formula; symmetry; case; expt.; theory; remark; result
CuBS2; I-42d; Li substituting for B, 1 in 10; -; DFT-r2SCAN; -; "unit-cell parameter a 4.999 Å; cell parameter along the c axis 9.249 Å; average nearest-neighbor distance at the 4-coordinate dopant site 2.230 Å; atomic volume change ΔΩ/Ω0 2.765 %"
tetragonal BaVNiP2; I-4m2, no. 119; -; -; DFT-PBEsol; -; "unit-cell parameter a 3.860 Å; cell parameter along the c axis 12.51 Å; calculated density 5.504 g/cc; avg. NN distance rNN 2.499 Å; minimum nearest-neighbour distance 2.294 Å"
Y6AsN2S2; C2/m; -; -; DFT-r2SCAN; -; "unit-cell parameter a 6.426 Å; b-axis lattice constant 11.29 Å; cell parameter along the c axis 6.555 Å; calculated density 5.173 g/cc; avg. NN distance rNN 2.542 Å; β angle of the conventional unit cell 109.1 °"
monoclinic Ca2Ag2Zn; C2/m, no. 12; -; -; DFT-r2SCAN; -; "unit-cell parameter a 10.09 Å; b-axis lattice constant 5.948 Å; cell parameter along the c axis 4.380 Å; calculated density 5.066 g/cc; avg. NN distance rNN 2.861 Å; average distance from Ag to its 10 nearest neighbors 3.031 Å"
tetragonal TiNi6Ge; P4/mmm, no. 123; -; -; DFT-r2SCAN; -; "unit-cell parameter a 3.560 Å; cell parameter along the c axis 7.071 Å"
tetragonal AgHg2GaSe4; I-42m, no. 121; -; -; DFT-r2SCAN; -; "unit-cell parameter a 6.097 Å; cell parameter along the c axis 11.72 Å"
monoclinic Pd3Cu2; C2/m, no. 12; -; -; DFT-PBEsol; -; "unit-cell parameter a 4.647 Å; b-axis lattice constant 2.689 Å; cell parameter along the c axis 10.84 Å; calculated density 11.06 g/cc; avg. NN distance rNN 2.569 Å; average distance from Pd to its 12 nearest neighbors 2.703 Å"
monoclinic Mg2IrZn2; C2/c, no. 15; -; -; DFT-r2SCAN; -; "unit-cell parameter a 9.695 Å; b-axis lattice constant 4.847 Å; cell parameter along the c axis 7.049 Å; calculated density 7.952 g/cc; avg. NN distance rNN 2.648 Å; β angle of the conventional unit cell 110.4 °"
orthorhombic Mg3Y2Co2; Cmmm, no. 65; -; -; DFT-r2SCAN; -; "unit-cell parameter a 3.692 Å; b-axis lattice constant 20.95 Å; cell parameter along the c axis 3.902 Å"
cubic Ba2OsInO6; Fm-3m, no. 225; -; a = 8.224 Å (295 K, powder X-ray diffraction); DFT-r2SCAN; not the ground state; unit-cell parameter a 8.237 Å
orthorhombic CaW2B6; Immm, no. 71; -; -; DFT-r2SCAN; -; "unit-cell parameter a 3.092 Å; b-axis lattice constant 7.106 Å; cell parameter along the c axis 8.512 Å"
rhombohedral MnFe4Co3; R-3m, no. 166; Cr incorporated on the Mn sublattice (CrMn), 1 in 4; -; DFT-r2SCAN; -; "unit-cell parameter a 8.036 Å; cell parameter along the c axis 4.928 Å; average nearest-neighbor distance at the 8-coordinate dopant site 2.430 Å; atomic volume change ΔΩ/Ω0 -0.434 %"